{"compound": "Mg5Cd2O7", "space_group": "I4/mmm", "system": "(001) biaxial strain, ε = +3%", "method": "PBE", "cell volume per atom [Å3/atom]": 11.4}
{"compound": "Y2GeSiO7", "space_group": "Cm", "method": "MACE-MPA-0 (machine-learned potential)", "cell volume per atom [Å3/atom]": 14.0}
{"compound": "InGa2PAs2", "space_group": "P3m1", "method": "LDA", "cell volume per atom [Å3/atom]": 23.3}
{"compound": "Au2In6Sn", "space_group": "P-3m1", "system": "-1.2% biaxial strain in the (0001) plane", "method": "r2SCAN", "cell volume per atom [Å3/atom]": 25.5}
{"compound": "AuFeOS", "space_group": "Cmme", "method": "PBE", "cell volume per atom [Å3/atom]": 15.5}
{"compound": "MnPt3O8", "space_group": "C2/m", "system": "(001) biaxial strain, ε = -0.75%", "method": "PBE", "cell volume per atom [Å3/atom]": 10.6}
{"compound": "SnPbGe2", "space_group": "Pmm2", "method": "MACE-MPA-0 (machine-learned potential)", "cell volume per atom [Å3/atom]": 25.3}
{"compound": "hexagonal La2O3", "space_group": "P-3m1", "system": "+3% biaxial strain in the (0001) plane", "method": "PET-OMat-S (machine-learned potential)", "cell volume per atom [Å3/atom]": 16.9, "observed": "unstrained La2O3 (Ia-3): volume = 18.62 Å³/atom (diffraction)"}
{"compound": "B20 CoGe", "space_group": "P213", "method": "r2SCAN", "cell volume per atom [Å3/atom]": 12.4}
{"compound": "SnBi2Te4", "space_group": "I-4m2", "system": "pressurized to 4 GPa", "method": "PET-MAD-S 1.6 (machine-learned potential)", "cell volume per atom [Å3/atom]": 32.4}
{"compound": "GaAl2", "space_group": "P-3m1", "system": "+1.5% uniaxial strain along [0001]", "method": "PBE", "cell volume per atom [Å3/atom]": 17.3}
{"compound": "ordered CdS0.25Se0.5Te0.25", "space_group": "Pm", "system": "(001) biaxial strain, ε = +2%", "method": "SCAN", "cell volume per atom [Å3/atom]": 29.7}
{"compound": "Tl2Te5", "space_group": "I4/m", "method": "PET-OMat-S+D3(BJ) (machine-learned potential)", "cell volume per atom [Å3/atom]": 33.7}
{"compound": "TaWTe4", "space_group": "P-6m2", "system": "(0001) biaxial strain, ε = -1%", "method": "rev-vdW-DF2", "cell volume per atom [Å3/atom]": 25.8}
{"compound": "Cd2GaTaAs4", "space_group": "Pmm2", "method": "r2SCAN", "cell volume per atom [Å3/atom]": 26.0}
{"compound": "ordered Si0.5Ge0.5", "space_group": "P6_3/mmc", "method": "PBEsol", "cell volume per atom [Å3/atom]": 17.6}
{"compound": "LaGa3", "space_group": "Pm-3m", "method": "PBEsol", "cell volume per atom [Å3/atom]": 21.2}
{"compound": "gray tin (elemental tin)", "system": "-1.6% [001] uniaxial strain", "method": "PBEsol", "cell volume per atom [Å3/atom]": 34.5, "observed": "unstrained Sn (Fd-3m): volume = 34.19 Å³/atom (diffraction)"}
{"compound": "rock salt zinc monoxide", "space_group": "Fm-3m", "system": "(110) biaxial strain, ε = -1%", "method": "SevenNet-l3i5 (machine-learned potential)", "cell volume per atom [Å3/atom]": 10.1, "observed": "unstrained ZnO (P63mc): volume = 11.80 Å³/atom (diffraction)"}
{"compound": "BaSrOTe", "space_group": "P4/mmm", "method": "LDA", "cell volume per atom [Å3/atom]": 29.6}
{"compound": "Pb3Zr2TiO9", "space_group": "Pm", "system": "(001) biaxial strain, ε = -1%", "method": "SevenNet-0+D3(BJ) (machine-learned potential)", "cell volume per atom [Å3/atom]": 14.1}
{"compound": "WAs", "space_group": "I41md", "method": "PBEsol", "cell volume per atom [Å3/atom]": 16.0}
{"compound": "double perovskite Sr2NiTeO6", "space_group": "C2/m", "method": "PET-OMat-S (machine-learned potential)", "cell volume per atom [Å3/atom]": 12.9, "observed": "volume = 12.34 Å³/atom (diffraction)"}
{"compound": "MnFeNi2", "space_group": "P4/mmm", "method": "PBEsol", "remark": "not the ground state", "cell volume per atom [Å3/atom]": 10.7}
{"compound": "PbBrI", "space_group": "R3m", "system": "-1.2% biaxial strain in the (0001) plane", "method": "rev-vdW-DF2", "cell volume per atom [Å3/atom]": 38.6}
{"compound": "cinnabar-type mercury(II) selenide", "space_group": "P3_221", "system": "(0001) biaxial strain, ε = +0.5%", "method": "SevenNet-l3i5+D3(BJ) (machine-learned potential)", "cell volume per atom [Å3/atom]": 26.3, "observed": "unstrained HgSe (F-43m): volume = 27.98 Å³/atom (diffraction)"}
{"compound": "Ti2MoWCN", "space_group": "Imm2", "method": "PBE", "cell volume per atom [Å3/atom]": 12.7}
{"compound": "LaYAl2O6", "space_group": "R32", "system": "(10-10) biaxial strain, ε = -0.75%", "method": "r2SCAN", "cell volume per atom [Å3/atom]": 10.4}
{"compound": "α-trisilicon tetranitride", "space_group": "P31c", "system": "+2.4% [0001] uniaxial strain", "method": "PET-OMat-S+D3(BJ) (machine-learned potential)", "cell volume per atom [Å3/atom]": 10.6, "observed": "unstrained Si3N4 (P31c): volume = 10.49 Å³/atom (diffraction)"}
{"compound": "Li2SbNbO6", "space_group": "R-3", "method": "PBEsol", "cell volume per atom [Å3/atom]": 10.5}
{"compound": "wurtzite gallium(III) antimonide", "system": "-1.5% [0001] uniaxial strain", "method": "PBEsol", "cell volume per atom [Å3/atom]": 28.3}
{"compound": "γ-nickel", "system": "spin-restricted", "method": "PBEsol", "cell volume per atom [Å3/atom]": 10.3, "observed": "Ni (Fm-3m): volume = 10.94 Å³/atom (diffraction)"}